DFT results

r2SCAN+rVV10 run on triclinic SiSSe [P-1], Cl_S defect, sublattice concentration 1/12 (remark: doubtful: it includes the strain energy of another functional's geometry) finished: substitution energy = 0.85 eV
r2SCAN run on tetragonal Ca4YSe5 [I4/mmm], (1 0 0) surface plane, 8.2 Å slab finished: density of states within about 0.2 eV of the Fermi level = 0.252 states/eV per atom
v2-sregTM run on monoclinic VSn2TaTe7Se [Pm] finished: density of states within about 0.4 eV of the Fermi level = 0.497 states/eV per atom
PET-OMat-S (machine-learned potential) run on Y3Ru3Zn8 [C2/m], Au substituting for Ru (8-fold site), 1 in 6 finished: substitution energy = -0.22 eV
HISS run on tetragonal Co2B [I4/mcm] finished: density of states within about 0.4 eV of the Fermi level = 0.204 states/eV per atom, spin polarisation near the Fermi level = -27.54 %, largest spin moment on one atom = 1.658 μB [measured: ordered moment 0.8 μB (tetragonal CuAl2-type, for Co)]
HSE06 run on orthorhombic NbWMo4 [Cmm2], (1 0 0) surface plane, 9.5 Å slab finished: theoretical band gap = 0.00 eV
r2SCAN+rVV10 run on monoclinic Ni3Te2Se4 [C2/m], (0 1 0) surface plane, 7.3 Å slab (remark: doubtful: it includes the strain energy of another functional's geometry) finished: surface energy = 0.81 J/m2
PBEsol run on rhombohedral Co2CuAl2 [R-3m] finished: density of states within about 0.4 eV of the Fermi level = 0.994 states/eV per atom, spin polarisation near the Fermi level = -39.43 %, largest spin moment on one atom = 0.927 μB
PBEsol+D3 run on trigonal InGeO3 [P-31m], Sn_Ge defect, sublattice concentration 1/6 (remark: doubtful: it includes the strain energy of another functional's geometry) finished: substitution energy = 0.56 eV
SCAN+rVV10 run on tetragonal KAuTe2 [P4/mbm], (1 0 0) surface plane, 16.1 Å slab (remark: doubtful: it includes the strain energy of another functional's geometry) finished: surface energy = 0.24 J/m2
PBEsol run on MnCoSn4, slab model of the (100) surface, roughly 10 Å in thickness, outermost Sn sites occupied by In finished: magnetic moment = 0.56 μB/atom
r2SCAN+rVV10 run on rhombohedral In2ZrI6 [R-3], two-dimensional (2D) nanosheet, thickness 1 layer finished: ionization potential = 5.69 eV
r2SCAN run on orthorhombic Nb6Mo5Mn [Immm], Mn_Mo⁰ defect (site 1 of 3), supercell of 24 atoms finished: mean outward shift of the defect site's first shell of neighbours = -0.032 Å, largest shift of a host atom = 0.035 Å
N12 run on LiIrPb2O6 [R3] finished: density of states within about 0.4 eV of the Fermi level = 0.393 states/eV per atom
HSEsol run on monoclinic CsRbSb2S4 [C2], (1 0 0) surface plane, 15.8 Å slab finished: ionization potential = 4.82 eV
r2SCAN run on VCdI4, neutral vanadium antisite on the iodine site (next to 1 Cd and 2 V) in a sheet, supercell of 36 atoms (remark: doubtful: the run may have ended in a false, metastable or unconverged electronic or spin state) finished: theoretical widest gap near the Fermi level = 1.056 eV, theoretical gap between filled and empty levels = 1.056 eV
HSE06 run on monoclinic YScInN3 [P2/m], C_N defect (next to 3 In, 1 Sc and 2 Y), sublattice concentration 1/12 finished: substitution energy = 3.89 eV
PET-OMAD-S (machine-learned potential) run on cubic Laves phase TiCo2, Hf_Ti defect, sublattice concentration 1/8 finished: substitution energy = -0.14 eV
r2SCAN run on MoBr4 [C2/m], neutral Br vacancy (site 2 of 3), 30-atom cell finished: theoretical gap between filled and empty levels = 0.000 eV
rev-vdW-DF2 run on ZrSnS4 [C2/m], sheet, 1 layer finished: ionization potential = 6.80 eV
LDA run on monoclinic CsHgBrI2 [P21/m], (0 1 0) surface plane, 10.1 Å slab (remark: doubtful: it includes the strain energy of another functional's geometry) finished: surface energy = 0.10 J/m2
PBEsol run on trigonal AlSiCN [P3m1], (11-20) surface plane, 10.8 Å slab finished: electron affinity = 3.37 eV
r2SCAN run on tetragonal CaNiN [P42/mmc], C_N defect, sublattice concentration 1/8 finished: density of states within about 0.4 eV of the Fermi level = 0.441 states/eV per atom
HISS run on PtBiSe [P213], (001) surface, 6.4 Å film finished: ionization potential = 5.04 eV
PBEsol run on Gd2Au2Sn [P4/mbm], (100) surface, 3.9 Å film (remark: doubtful) finished: density of states within about 0.2 eV of the Fermi level = 1.550 states/eV per atom
r2SCAN run on hexagonal TlCoCl3 [P63/mmc], (10-10) surface plane, 11.7 Å slab finished: largest spin moment on one atom = 2.588 μB
PBEsol run on LiCuIn4P2S4 [Pmn21] finished: formation energy = -0.54 eV/atom
MACE-MPA-0 (machine-learned potential) run on CsZnI3 [C2/m] (remark: without LO-TO splitting) finished: highest zone-center phonon = 182 cm-1
HSE06 run on tetragonal Ta3TiVC5 [I4mm], (1 1 0) surface plane, 8.7 Å slab finished: density of states within about 0.2 eV of the Fermi level = 0.285 states/eV per atom
r2SCAN run on orthorhombic Cd6MgZnS6Se2 [Fmm2] finished: electron effective mass = 0.16 m_e
r2SCAN run on monoclinic Ga4Al4As7Sb [Cm], Vac_As⁰ defect (site 1 of 7), 32-atom cell, μi = μi(pure element) (remark: doubtful) finished: formation energy = 3.52 eV
HSE06+D3(BJ) run on monoclinic ScHf3Te8 [C2/m], two-dimensional (2D) nanosheet, thickness 1 layer (remark: doubtful) finished: work function = 5.65 eV